When PtNi3Si4 (No. 26) (+1.5% biaxial strain in the (001) plane) is calculated with PET-MAD-S 1.6 (machine-learned potential), the ΔE vs. the undeformed cell is 3.725 meV/atom and the direction-averaged in-plane stress σip (positive for tension) is 3.053 GPa.
When GaAlAsSb (No. 156) is calculated with MACE-MPA-0 (machine-learned potential), the volume per atom is 26.5 Å^3/atom.
When Si2CGe (No. 156) (at 8 GPa) is calculated with DFT-r2SCAN, the density of states N(E) averaged over approximately EF ± 0.2 eV is 0.229 states/eV per atom.
We ran DFT-PBEsol on ScGa2AlS6 (R3) and found that its CBM effective mass is 0.52 m_e.
We ran PBEsol+D3 on 3C-GeC and found that its computed minimum direct band gap is 3.438 eV.
We ran DFT-PBEsol on TaAs (Fm-3m) and found that its mass density is 12.00 g cm⁻³, its average nearest-neighbour interatomic distance is 2.606 Å, its lattice parameter a is 5.213 Å and its minimum nearest-neighbour distance for Ta is 2.606 Å.
When Ba3Ti2SnO9 (No. 65) (+3.38% shear strain between [010] and [100]) is calculated with DFT-r2SCAN (remark: doubtful), the CBM effective mass is 1.50 m_e.
We ran DFT-r2SCAN on CdHgSeTe (Pmm2) and found that its lowest ω_opt(Γ) (< 0 if imaginary) is 19.37 cm^-1.
When Co (Fm-3m) is calculated with DFT-PBE, the density of states N(E) averaged over approximately EF ± 0.2 eV is 1.193 states/eV per atom, the average vF is 3.672 10⁵ m/s, the spin polarization around the Fermi energy is -74.48 %, the G_VRH is 101.5 GPa, the polycrystalline Young's modulus (Hill) is 263.0 GPa and the elastic constant C11 is 292.7 GPa. In the lab, Co (Fm-3m) shows a Young's modulus of 199.7 GPa (β (fcc), 298 K) and a C11 of 225 GPa (298 K). In the lab, Co (P63/mmc) shows a shear modulus of 77.47 GPa (averaged experimental value referred to 0 K).
When Mg3CdZn2O6 (No. 8) is calculated with PBEsol+D3(BJ) (remark: doubtful: it includes the strain energy of another functional's geometry), the E_f is -1.97 eV/atom.
We ran DFT (LDA) on TiNbN2 (No. 123) (+1.6% biaxial strain in the (110) plane) (remark: doubtful) and found that its average vF is 7.453 10⁵ m/s.
When Pd2Ni2SiGe3 (Pm) (-3% biaxial strain in the (001) plane, other dimensions held) is calculated with DFT-PBEsol, the computed bandgap energy is 0.00 eV.
When AgNiW2O8 (C2/c) is calculated with PBE+U, the volume per atom is 12.1 Å^3/atom.
When KLiSe (No. 129) (-0.8% uniaxial strain along [100]) is calculated with PET-OMat-S (machine-learned potential), the volume per atom is 24.8 Å^3/atom. As measured, unstrained KLiSe (P4/nmm) has a volume of 24.62 Å³/atom (diffraction).
We ran RPBE on AgInSn (No. 8) (+2% biaxial strain in the (010) plane) (remark: doubtful) and found that its average vF is 9.854 10⁵ m/s.
We ran PET-OMat-S (machine-learned potential) on BaSrW2O6 (No. 123) and found that its lowest ω_opt(Γ) (< 0 if imaginary) is -190.5 cm^-1.
When AuNiSe2 (No. 38) is calculated with DFT-PBEsol, the volume per atom is 20.7 Å^3/atom.
We ran DFT-PBE on rock-salt BaSe (Fm-3m) (-0.75% biaxial strain in the (001) plane) and found that its volume per atom is 36.6 Å^3/atom. In the lab, unstrained BaSe (Fm-3m) shows a volume of 35.94 Å³/atom (diffraction).
When NbMoN2 (P63/mmc) (+2.4% uniaxial strain along [0001]) is calculated with DFT-PBE, the density of states N(E) averaged over approximately EF ± 0.2 eV is 0.345 states/eV per atom, the ΔE vs. the undeformed cell is 11.07 meV/atom and the uniaxial stress (+ tensile, − compressive) is 14.28 GPa.
When a 2D form of Hf2Se3S (+1.6% uniaxial strain along a shortest lattice vector) is calculated with PBE0@PBE, the E_vac − E_CBM is 4.38 eV.
When a sheet of Ge2SeTe (-1% uniaxial strain in its plane, at right angles to a shortest lattice vector) is calculated with GLLB-SC, the computed bandgap energy is 1.10 eV.
When Ca2RuO4 (No. 64) (+1% biaxial strain in the (001) plane) is calculated with DFT-PBEsol (remark: doubtful), the ΔE vs. the undeformed cell is 1.463 meV/atom and the direction-averaged in-plane stress σip (positive for tension) is 2.146 GPa.
When HfTiO4 (No. 7) (-1.6% biaxial strain in the (001) plane) is calculated with DFT-HSE06, the computed bandgap energy is 4.70 eV. Experiment gives HfTiO4 (orthorhombic, Pbcn) an optical gap of 3.42 eV (film, annealed, indirect allowed transition, XPS Hf:Ti 0.38:0.62, optical absorption).
We ran DFT-r2SCAN on Pd3ZnO4 (Pm-3n) and found that its volume per atom is 11.5 Å^3/atom.